Simulation summary

Task: estimate the r²SCAN+U result for Zn4CoO5 [P3m1].
Answer: theoretical energy band gap 1.0 eV
When Zn0.8Co0.2O (alloy, wurtzite, P63mc) is measured, the band gap is 3.17 eV (nanostructure, UV-Vis absorption).

Q: What does DD-r²SCANH with spin-orbit coupling give for BaLaAuS3 [Cmcm]?
A: The theoretical energy band gap is 2.9 eV.

Q: What does r²SCAN give for NaAlH4 [I41/a]?
A: The theoretical energy band gap is 5.2 eV.

Q: What does HSE give for trigonal Te [P3121]?
A: The theoretical energy band gap is 0.6 eV.
As measured, it has a band gap of 0.33 eV.

Q: What does HSE give for LaSb5O9 [Cm]?
A: The theoretical energy band gap is 3.1 eV.

Q: What does HSE give for NaSrAsS4 [Ama2]?
A: The theoretical energy band gap is 2.8 eV.

Task: estimate the HSE result for Y2VO5 [Pnma].
Answer: theoretical energy band gap 3.4 eV

Task: estimate the r²SCAN result for Na2AuBi [Cmcm].
Answer: theoretical energy band gap 0.6 eV

Q: What does HSE give for karrooite (MgTi2O5) [Cmcm]?
A: The theoretical energy band gap is 4.5 eV.
In the lab, it shows a band gap of 3.6 eV (298 K).

Task: estimate the G0W0 with spin-orbit coupling result for BaLa2O4 [Fd-3m].
Answer: theoretical energy band gap 5.2 eV

Q: What does r²SCAN+U give for Li2WTcO6 [R3]?
A: The theoretical energy band gap is 1.4 eV.

Task: estimate the HSE result for Mg2SeS [R3m].
Answer: theoretical energy band gap 3.7 eV

Task: estimate the r²SCAN result for ZrCrAs [P-62m].
Answer: theoretical energy band gap 0.0 eV

Task: estimate the r²SCAN+U result for ZnCoSi2O6 [C2/c].
Answer: theoretical energy band gap 3.7 eV

Q: What does HSE06 with spin-orbit coupling give for BiIn3Te2 [I4/mmm]?
A: The theoretical energy band gap is 0.0 eV.

Q: What does DD-RSH-CAM with spin-orbit coupling give for beta-GaO(OH)?
A: The theoretical energy band gap is 6.6 eV.
Measurements on GaO(OH) (Pnma) find a band gap of 4.9 eV (nanostructure, UV-vis absorption).

Q: What does evGW0 give for BaZr(BO3)2 [R-3c]?
A: The theoretical energy band gap is 7.7 eV.

Q: What does r²SCAN give for Li3Sr3Ni4N4 [Immm]?
A: The theoretical energy band gap is 0.0 eV.

Task: estimate the r²SCAN result for GeSiON2 [Cm].
Answer: theoretical energy band gap 4.2 eV

Task: estimate the HSE result for MgO [Fm-3m].
Answer: theoretical energy band gap 6.5 eV
As measured, it has a band gap of 7.7 eV (rock salt).

Q: What does HSE give for SiI2Br [C2/m]?
A: The theoretical energy band gap is 4.0 eV.

Q: What does r²SCAN give for HfTiO4 [P21212]?
A: The theoretical energy band gap is 3.1 eV.
Measurements on HfTiO4 (orthorhombic, Pbcn) find an optical gap of 3.42 eV (nanostructure, nanocrystalline sputtered film, allowed indirect transition, optical transmission).

Task: estimate the r²SCAN result for Y5Mo2O12 [C2/m].
Answer: theoretical energy band gap 0.4 eV

Q: What does HSE give for LiAl2Te3I [Cm]?
A: The theoretical energy band gap is 2.7 eV.

Task: estimate the r²SCAN result for Ag3AsSe3 [R3c].
Answer: theoretical energy band gap 1.0 eV

Task: estimate the HSE result for α-LiAlO2 [R-3m].
Answer: theoretical energy band gap 8.4 eV

Q: What does HSE give for PbY4N3 [P63/mmc]?
A: The theoretical energy band gap is 0.0 eV.

Q: What does DD-r²SCANH with spin-orbit coupling give for AcGaO3 [Pm-3m]?
A: The theoretical energy band gap is 5.9 eV.

Q: What does HSE give for Rb2LiAlH6 [P-3m1]?
A: The theoretical energy band gap is 3.5 eV.

Q: What does r²SCAN give for Cs2NaAlF6 [Fm-3m]?
A: The theoretical energy band gap is 8.0 eV.

Q: What does r²SCAN+rVV10 give for Ag3TaSe4 [P-43m]?
A: The theoretical energy band gap is 1.9 eV.

Task: estimate the HSE result for Li3V5O8 [R-3m].
Answer: theoretical energy band gap 0.5 eV